1. SiGe in I2₁2₁2₁: mBEEF calculated band gap 0.90 eV [observed: Si0.5Ge0.5 (alloy, amorphous): optical gap = 1.45 eV (film, hydrogenated a-Si,Ge:H, about 50 at.% Ge, glow discharge, Tauc plot)]
2. antifluorite Mg₂C, +1.5% isotropic strain within the (001) plane: r²SCAN mass density 2.450 g cm⁻³, avg. NN distance rNN 2.372 Å, minimum first-shell distance around C 2.372 Å, largest C–ligand distance in the first coordination shell 2.372 Å, lattice strain Δd/d0 of the (001) planes 0.047 % [observed: unstrained Mg2C (cubic, Fm-3m): density = 2.503 g/cm³]
3. SiO2 in C2221, +2.4% shear strain between [100] and [010]: HSE06+BSE binding energy E_bind of the lowest momentum-direct exciton 1.292 eV, refractive index n at 589 nm with electron-hole interaction 1.542 [observed: unstrained SiO2 (quartz, P3121): refractive index = 1.542 (red light); unstrained SiO2 (α-quartz, P3121): exciton binding energy = 0.6 eV (single crystal, approximate, absorption edge minus first exciton peak)]
4. LaPd₂Al₃ in P6/mmm: HSE06 mean atomic volume 18.6 A^3/atom [observed: volume = 18.51 Å³/atom (diffraction)]
5. C₂CuN₂S₂ in P2₁/c: LDA (remark: doubtful: it includes the strain energy of another functional's geometry) formation energy per atom 0.25 eV atom⁻¹
6. Sc₄RuCo in I422: HSE06 formation energy per atom -0.31 eV atom⁻¹
7. CdZnS₂ in I4̄2d: PBEsol (remark: without LO-TO splitting) maximum zone-center phonon frequency (no LO-TO splitting) 318 cm-1
8. CrCu₅ in Cmmm, cell parameters taken from CrRh₅: r²SCAN lowest ω_opt(Γ) (< 0 if imaginary) 111.9 cm-1
9. PbGe₂Si₅ in R3m: GFN1-xTB (tight binding) (remark: without LO-TO splitting) maximum zone-center phonon frequency (no LO-TO splitting) 443 cm-1
10. W₂B in I4/mcm, -1.5% isotropic strain within the (110) plane: HSE06 density of electronic states g(E) within roughly 0.2 eV on either side of the Fermi level 0.423 states/eV per atom
11. Ti₄IrPd in P4/mmm: PBEsol density of electronic states g(E) within roughly 0.2 eV on either side of the Fermi level 0.591 states/eV per atom, arithmetic mean of the Voigt and Reuss shear moduli 78.93 GPa, Hill-averaged Young's modulus 205.6 GPa, C11 269.4 GPa, C12 126.5 GPa, C13 142.4 GPa
12. Zr3CuAu5Al3 in Imm2: PBEsol lowest ω_opt(Γ) (< 0 if imaginary) 12.88 cm-1
13. Mg2SiO4 in P-3m1, +3.6% uniaxial strain along [11-20]: r²SCAN mean atomic volume 10.6 A^3/atom [observed: unstrained Mg2SiO4 (Pnma): volume = 10.37 Å³/atom (295 K, diffraction)]
14. tetragonal PbTiO₃, +1.5% isotropic strain within the (110) plane: r²SCAN mean atomic volume 13.3 A^3/atom [observed: unstrained PbTiO3 (P4mm): volume = 12.68 Å³/atom (298 K, diffraction)]
15. Ni₂PtAg₃Bi₆ in R3̄: r²SCAN+rVV10 mean atomic volume 22.8 A^3/atom
16. Ba₃MgO₄ in Pmmm: PBEsol directionally averaged hole effective mass (harmonic mean) 0.824 m_0
17. Cs2SrCaI2Br4 in I4/mmm: TASK electron effective mass 0.77 m_0
18. CsNO₃ in R32: MS-B86bl formation energy per atom -0.87 eV atom⁻¹ [observed: CsNO3 (P31): formation enthalpy = -118.11 kcal/mol, or -1.0244 eV/atom (298 K)]
19. Hf2NbC3 in P-3m1, +0.8% uniaxial strain along [0001]: r²SCAN unit-cell edge length a 3.235 Å, unit cell dimension c 8.008 Å, mass density 11.12 g cm⁻³, avg. NN distance rNN 2.287 Å, minimum first-shell distance around Nb 2.268 Å, largest Nb–ligand distance in the first coordination shell 2.268 Å
20. Mg3HgTe4 in P-43m: PET-OMAD-S (machine-learned potential) (remark: without LO-TO splitting) maximum zone-center phonon frequency (no LO-TO splitting) 258 cm-1
21. Bi₂O₂Te in I4/mmm, uniaxial strain ∥ [001]: +3%: HSE06 mean atomic volume 20.4 A^3/atom
22. Zr5Co in P4/mmm, +3% shear strain between [100] and [001]: HSE06 (remark: without LO-TO splitting) maximum zone-center phonon frequency (no LO-TO splitting) 212 cm-1
23. ReMo₂S₃Se₂Te in Cm: HSE06+D3(BJ) mean atomic volume 18.2 A^3/atom
24. Cd4SSe3 in P3m1: r²SCAN+D3(BJ) mean atomic volume 27.5 A^3/atom